First-principles data

[PBEsol] rhombohedral Li2NbBiO6 (R3) (remark: without LO-TO splitting): highest Γ-point phonon frequency = 714 1/cm
[r²SCAN] cubic EuSn3 (Pm-3m) (remark: not the ground state; without LO-TO splitting): highest Γ-point phonon frequency = 129 1/cm
[PET-OMat-S (machine-learned potential)] monoclinic IrCoNi2Si4 (Pm) (remark: without LO-TO splitting): highest Γ-point phonon frequency = 435 1/cm
[PBEsol] MgSiSb2 (Pna21) (remark: without LO-TO splitting): highest Γ-point phonon frequency = 346 1/cm
[SevenNet-l3i5 (machine-learned potential)] monoclinic NaAu7O4 (C2/m) (remark: without LO-TO splitting): highest Γ-point phonon frequency = 554 1/cm
[LDA] rhombohedral AgCrSe2 (R3m) (remark: without LO-TO splitting): highest Γ-point phonon frequency = 282 1/cm; vs experiment: highest zone-centre phonon = 263.7 cm⁻¹ (single crystal, in the basal plane, 14 K, infrared reflectivity)
[rigid-ion Morse (force field)] Mg3ZnO4 (P4/mmm), at 10 GPa (remark: without LO-TO splitting): highest Γ-point phonon frequency = 704 1/cm
[MACE-MPA-0 (machine-learned potential)] tetragonal ordered PbHf0.5Ti0.5O3 (P4/mmm) (remark: without LO-TO splitting): highest Γ-point phonon frequency = 753 1/cm
[rigid-ion Morse (force field)] tetragonal SrTiO3 (I4/mcm), [001] axis strained uniaxially by +1% (remark: doubtful: the result may have an error that comes from the set-up or the analysis; without LO-TO splitting): highest Γ-point phonon frequency = 690 1/cm; vs experiment: unstrained SrTiO3 (cubic perovskite, Pm-3m): highest zone-centre phonon = 544 cm⁻¹ (single crystal, 300 K, infrared ellipsometry)
[MACE-MPA-0 (machine-learned potential)] hexagonal TaInS2 (P-6m2) (remark: without LO-TO splitting): highest Γ-point phonon frequency = 367 1/cm
[MACE-MPA-0+D3(BJ) (machine-learned potential)] monoclinic CdSnGe2O7 (C2) (remark: without LO-TO splitting): highest Γ-point phonon frequency = 844 1/cm
[r2SCAN+rVV10] CdI2-type HfSe2, biaxial ε_∥ = -1.5%, (0001) plane (remark: without LO-TO splitting): highest Γ-point phonon frequency = 230 1/cm
[PET-OMAD-S (machine-learned potential)] zinc-blende CdTe (remark: without LO-TO splitting): highest Γ-point phonon frequency = 144 1/cm; vs experiment: highest zone-centre phonon = 141 cm⁻¹ (Raman scattering)
[r²SCAN] trigonal ordered CuIn0.5Ga0.5O2 (P-3m1) (remark: without LO-TO splitting): highest Γ-point phonon frequency = 739 1/cm
[GFN1-xTB (tight binding)] rhombohedral ordered In0.2Ga0.6Al0.2P (R3m) (remark: without LO-TO splitting): highest Γ-point phonon frequency = 396 1/cm
[PBE+D3(BJ)] CdCl2 (R-3m), +0.75% uniaxial strain along [1-100] (remark: without LO-TO splitting): highest Γ-point phonon frequency = 224 1/cm
[r²SCAN] gamma-TiH (P42/mmc), biaxial ε_∥ = -1.2%, (001) plane (remark: without LO-TO splitting): highest Γ-point phonon frequency = 1452 1/cm
[PBEsol] B1 AlN (remark: without LO-TO splitting): highest Γ-point phonon frequency = 466 1/cm; vs experiment: AlN (F-43m): highest zone-centre phonon = 646 cm⁻¹ (film, infrared spectroscopic ellipsometry)
[MACE-MPA-0 (machine-learned potential)] monoclinic PbGeSiN4 (Pm) (remark: without LO-TO splitting): highest Γ-point phonon frequency = 791 1/cm
[PBEsol] Hf3S5Se, nanosheet, -0.75% equibiaxial in-plane strain (remark: without LO-TO splitting): highest Γ-point phonon frequency = 324 1/cm
[PBE] cubic AgI (F-43m) (remark: without LO-TO splitting): highest Γ-point phonon frequency = 90 1/cm; vs experiment: AgI (P63mc): highest zone-centre phonon = 112 cm⁻¹ (nanostructure, Raman scattering)
[PBEsol] Zn8S5Se3 (P3m1) (remark: without LO-TO splitting): highest Γ-point phonon frequency = 334 1/cm
[PET-OMat-S (machine-learned potential)] MgNi2O3 (P-3m1), -2% biaxial strain in the (0001) plane (remark: without LO-TO splitting): highest Γ-point phonon frequency = 592 1/cm
[PET-OMat-S (machine-learned potential)] rhombohedral ordered GaP0.2As0.8 (R3m) (remark: without LO-TO splitting): highest Γ-point phonon frequency = 343 1/cm
[vdW-DF] rhombohedral Mg2AsBr (R3m) (remark: without LO-TO splitting): highest Γ-point phonon frequency = 334 1/cm
[PET-OMat-S (machine-learned potential)] trigonal CuCo2Ni (P3m1) (remark: without LO-TO splitting): highest Γ-point phonon frequency = 295 1/cm
[PET-MAD-S 1.6 (machine-learned potential)] orthorhombic InB2Sb3 (Imm2) (remark: without LO-TO splitting): highest Γ-point phonon frequency = 542 1/cm
[PBE] cubic perovskite KTaO3 (remark: without LO-TO splitting): highest Γ-point phonon frequency = 506 1/cm; vs experiment: highest zone-centre phonon = 543 cm⁻¹ (powder, 300 K, infrared reflectivity)
[PBEsol+D3(BJ)] tetragonal ordered CdTe0.5Se0.5 (P-4m2), biaxial ε_∥ = -1.5%, (001) plane (remark: without LO-TO splitting): highest Γ-point phonon frequency = 192 1/cm
[PET-MAD-S 1.6 (machine-learned potential)] Cd3PAs (Cmme) (remark: without LO-TO splitting): highest Γ-point phonon frequency = 260 1/cm
[PET-OMat-S (machine-learned potential)] trigonal BeZn3Te4 (P3m1) (remark: without LO-TO splitting): highest Γ-point phonon frequency = 450 1/cm
[MACE-MPA-0 (machine-learned potential)] tetragonal KAlHf2O6 (P4/mmm) (remark: without LO-TO splitting): highest Γ-point phonon frequency = 818 1/cm